First-principles data

| crystal | space group | case | functional | remark | result | measured |
|---|---|---|---|---|---|---|
| Li2AlGaSSe3 | P1 | - | DFT (r2SCAN) | - | heat of formation -1.21 eV atom⁻¹ | - |
| Pt3Cu5 | P4mm | - | rev-vdW-DF2 | - | density of electronic states g(E) within roughly 0.2 eV on either side of the Fermi level 0.553 states/eV per atom | - |
| PbHfO3 | R3c | - | TASK | - | absorption edge at α = 10 μm⁻¹ 5.011 eV; reflectance (589 nm) 13.91 %; real part of the complex refractive index at 589 nm 2.190; imaginary part of the refractive index at 589 nm 0.000; real part of the complex refractive index at 193 nm 3.229; imaginary part of the refractive index at 193 nm 0.831 | - |
| In4SnC2Se | P-6m2 | - | DFT (r2SCAN) | - | cell volume per atom 19.1 A^3/atom | - |
| delafossite InAgO2 | R-3m | +3.38% shear strain between [1-100] and [11-20] | DFT (PBEsol) | doubtful: the gap is so narrow that the bands may be inverted | hole eff. mass (directional harmonic avg.) 0.767 m_e | - |
| V3Se | I-42m | - | DFT (PBEsol) | - | calculated electronic band gap 0.00 eV | - |
| ZnAs2Te | R3m | - | rVV10 | doubtful | conduction-band effective mass 0.19 m_e | - |
| Co3Se2 | Cmcm | - | PET-OMat-S (machine-learned potential) | - | cell volume per atom 13.3 A^3/atom | - |
| Tl2SbBi | F-43m | - | hybrid DFT (HSE06) | doubtful: it includes the strain energy of another functional's geometry | configurational energy (P-4m2 ordering taken as zero) 0.832 meV/atom | - |
| Ca5PdAg4 | P4/mmm | - | DFT (LDA) | - | density of electronic states g(E) within roughly 0.2 eV on either side of the Fermi level 0.586 states/eV per atom | - |
| Hf3Te2 | I4/mmm | biaxially strained by +2.4% in the (001) plane | HSE12 | - | density of electronic states g(E) within roughly 0.2 eV on either side of the Fermi level 0.304 states/eV per atom | - |
| rhombohedral Lu6MoO12 | R-3 | - | PET-OMat-S (machine-learned potential) | - | elastic stiffness constant C44 80.58 GPa; ν_VRH 0.299; longitudinal sound velocity vl (polycrystalline) 5.201 km/s; transverse elastic wave velocity in the polycrystal 2.785 km/s; Debye temperature (elastic) 395.8 K | - |
| NaPbHfNbO6 | F-43m | - | GW (G0W0@PBE) | - | calculated electronic band gap 3.49 eV | - |
| In2B2Al3As7 | R3m | -1% biaxial strain in the (0001) plane | PET-OMat-S (machine-learned potential) | - | total energy per atom referenced to zero strain 1.747 meV/atom; average in-plane stress (tensile positive) -1.286 GPa | - |
| Sb2AlP2As | I4/mmm | - | DFT (PBEsol) | - | bulk modulus 86 GPa | - |
| cubic potassium fluorosilicate | - | - | DFT (r2SCAN) | - | cell volume per atom 14.2 A^3/atom | volume 14.99 Å³/atom (diffraction) |
| NaAg3ZrSe2S2 | Cmm2 | - | DFT (r2SCAN) | - | cell volume per atom 26.5 A^3/atom | - |
| SrZn2O3 | Immm | - | HSEsol | without LO-TO splitting | ω_max(Γ) 610 1/cm | - |
| Y3Ir | Cmcm | at 2 GPa | PET-MAD-S 1.6 (machine-learned potential) | - | cell volume per atom 26.2 A^3/atom | - |
| Pd5PtSn8 | P2/m | - | OFR2 | - | density of electronic states g(E) within roughly 0.4 eV on either side of the Fermi level 0.361 states/eV per atom | - |
| CaMnF6 | R-3 | - | DFT (r2SCAN) | - | heat of formation -3.29 eV atom⁻¹ | - |
| NaAgBaFeV2O8 | P3m1 | biaxially strained by +1% in the (0001) plane | PET-OMAD-S (machine-learned potential) | - | cell volume per atom 12.8 A^3/atom | - |
| Rh2Pt4In7Sn | Pm | - | DFT (r2SCAN) | - | density of electronic states g(E) within roughly 0.4 eV on either side of the Fermi level 0.465 states/eV per atom | - |
| Cs4CrGeBr12 | R-3m | -3% uniaxial strain along [0001] | N12 | - | total magnetic moment per atom 0.12 Bohr magnetons per atom | - |
| HfMn2Ga5 | I4/mmm | spins antiparallel between neighbouring (110) planes | BEEF-vdW | - | total magnetic moment per atom 0.00 Bohr magnetons per atom | - |
| MgZn2Hg2Te5 | Imm2 | - | PET-OMat-S (machine-learned potential) | - | lowest q = 0 optical phonon frequency ν_opt (minus sign if imaginary) 23.14 1/cm | - |
| Zr2FeSi2 | C2/m | - | hybrid DFT (HSE06) | - | density of electronic states g(E) within roughly 0.2 eV on either side of the Fermi level 0.292 states/eV per atom; Hill shear modulus 114.0 GPa; Young's modulus (Voigt–Reuss–Hill average) 280.0 GPa; ν_VRH 0.228; longitudinal sound velocity vl (polycrystalline) 7.232 km/s; transverse elastic wave velocity in the polycrystal 4.295 km/s | - |
| MoRuAl | P-6m2 | - | hybrid DFT (HSE06) | - | cell volume per atom 14.3 A^3/atom | - |
| SnGe2Pb2 | Imm2 | - | DFT (PBEsol) | - | cell volume per atom 32.1 A^3/atom | - |
| Ba2AsVN4 | P4mm | - | DFT (PBEsol) | doubtful | heat of formation -0.66 eV atom⁻¹ | - |
| VPbGe | P3_112 | - | PET-OMat-S (machine-learned potential) | - | cell volume per atom 19.5 A^3/atom | - |
| Li4Ga2Al2Se3S5 | P1 | - | DFT (PBEsol) | - | hole eff. mass (directional harmonic avg.) 0.636 m_e | - |